C14 V<sub>2</sub>Zr / r²SCAN+D3(BJ)+SOC / calculated bandgap 0.00 eV; vs experiment: V2Zr (Fd-3m): band gap = 0 eV (a metal, no gap)
tetragonal Ga<sub>2</sub>InCo<sub>4</sub>Ru in I4/mmm / PBEsol / calculated bandgap 0.00 eV
LaCuIn2, (001) film, about 11 Å thick (on the ordered crystal's own axes) / HSE06 / calculated bandgap 0.00 eV
Cr2RhN in R3m / HSE06 / calculated bandgap 0.00 eV
BaAgSF in P4/nmm, (100) surface, 16.8 Å film / PBEsol / calculated bandgap 1.39 eV
rhombohedral Al<sub>3</sub>InAs<sub>3</sub>Sb(11-20) in R3m, 6.3 Å thick layer / HSE06 / calculated bandgap 0.85 eV
ScPdCuSn in F-43m / MVS / calculated bandgap 0.00 eV
tetragonal Cu<sub>2</sub>Sc<sub>3</sub>(110) in P4/mmm, 9.1 Å thick layer / HSE06 / calculated bandgap 0.00 eV
tetragonal Bi<sub>2</sub>Ca<sub>2</sub>Sr<sub>2</sub>S in I4/mmm / HSE06 / calculated bandgap 1.20 eV
InScSr, (100)-oriented film, slab thickness of about 7 Å, indexed in the ordered cell, In atoms nearest the surface replaced with Al / optB88-vdW / calculated bandgap 0.00 eV
baddeleyite (zirconia), (110)-oriented surface, 10.9 Å thick layer / PBEsol / calculated bandgap 3.72 eV; vs experiment: bulk ZrO2 (P21/c): band gap = 5.5 eV
tetragonal Ni<sub>2</sub>PtMo(100) in I-4m2, 3.6 Å thick layer / r²SCAN+rVV10 / calculated bandgap 0.00 eV
Sr2Na4Se3S in Cm / LDA / calculated bandgap 2.32 eV
MgIn6Sn2 in P-3m1, (10-11) surface, 8.2 Å film / r2SCAN / calculated bandgap 0.00 eV
In<sub>2</sub>Pd<sub>7</sub>Ba<sub>3</sub>, (100)-oriented film, slab thickness of about 14 Å, indexed in the ordered cell, In atoms nearest the surface replaced with Ga / HSE06 / calculated bandgap 0.00 eV
rhombohedral Mo<sub>4</sub>Ta<sub>3</sub>(0001) in R-3m, 6.5 Å thick layer / HISS / calculated bandgap 0.00 eV
orthorhombic NiIr<sub>2</sub>Ca<sub>2</sub>(100) in Immm, 10.8 Å thick layer / r2SCAN / calculated bandgap 0.00 eV
monoclinic CuPtLa<sub>3</sub> in C2/m / PBEsol / calculated bandgap 0.00 eV
Ca4GeTe5 in I4 / PBEsol / calculated bandgap 1.59 eV
orthorhombic SbAs (antimony arsenide) in Imm2 / LDA / calculated bandgap 0.00 eV; vs experiment: SbAs (R3m): band gap = 0 eV (metallic, no gap)
Si7C in I-42m, (100) surface, 5.2 Å film / LDA (remark: doubtful: the gap is so narrow that the bands may be crossed or inverted) / calculated bandgap 0.14 eV
orthorhombic SnAu<sub>2</sub>BaS<sub>4</sub>(010) in I222, 11.5 Å thick layer / HISS / calculated bandgap 2.81 eV
tetragonal Zn<sub>2</sub>NbMg(110) in P4/mmm, 8.3 Å thick layer / r²SCAN+rVV10 / calculated bandgap 0.00 eV
hexagonal SnAuSc(10-10) in P6<sub>3</sub>mc, 3.9 Å thick layer / r²SCAN+D3(BJ)-ATM / calculated bandgap 0.00 eV
orthorhombic PdTaTe<sub>5</sub> in Cmcm / r²SCAN+D3(BJ) / calculated bandgap 0.00 eV; vs experiment: band gap = 0 eV (layered orthorhombic, metallic, no gap)
tetragonal In<sub>3</sub>CuSr(100) in I4mm, 4.5 Å thick layer / HSE06 / calculated bandgap 0.00 eV
tetragonal InBN<sub>2</sub>(110) in I-42d, 4.8 Å thick layer / HSEsol / calculated bandgap 1.45 eV
triclinic Hg<sub>2</sub>Cd<sub>3</sub>STe<sub>4</sub>(010) in P1, 4.5 Å thick layer / vdW-DF2 / calculated bandgap 1.43 eV
tetragonal PdTi<sub>5</sub>Sb<sub>2</sub> in I4/mcm / r2SCAN / calculated bandgap 0.00 eV
Te2Se in R3m, sheet, 1 layer / r²SCAN+D4 / calculated bandgap 0.91 eV
SrMgSi in Pnma / HSE06 / calculated bandgap 0.37 eV
AlNi6Cu in P4/mmm / PBEsol+DMFT / calculated bandgap 0.00 eV